First-principles data

r2SCAN predicts that Mg₂Pt in P-62m, no. 189 has a volume of 18.1 Å3/atom.
r2SCAN predicts that SrCuIO6 in P2/m has a volume of 13.8 Å3/atom.
r2SCAN gives Eu₃(PO₄)₂ in P-3m1, no. 164 a volume of 13.6 Å3/atom.
r2SCAN+U gives CsCrF₃ in I4/mcm, no. 140 a volume of 16.9 Å3/atom.
r2SCAN predicts that RbSrBi in P-6m2 has a volume of 52.1 Å3/atom.
r2SCAN+rVV10 gives RbCr₂AsSe₂ in P-6m2, no. 187 a volume of 21.8 Å3/atom.
r2SCAN predicts that MnAlSb₂O₆ in P1, no. 1 has a volume of 15.3 Å3/atom.
r2SCAN predicts that UGeAs in P4/nmm, no. 129 has a volume of 21.8 Å3/atom.
r2SCAN predicts that NaRh₆Si₄ in P-6m2, no. 187 has a volume of 14.2 Å3/atom.
Experiment gives VO2 (P21/c) a volume of 9.84 Å³/atom (diffraction). r2SCAN+U gives VO2(M1) in P21/c a volume of 9.9 Å3/atom.
r2SCAN predicts that LuInO₃ in Pnma, no. 62 has a volume of 12.6 Å3/atom.
vdW-DF3-opt2 predicts that Bi₂CuO₂Br₃ in P4/nmm, no. 129 has a volume of 21.2 Å3/atom.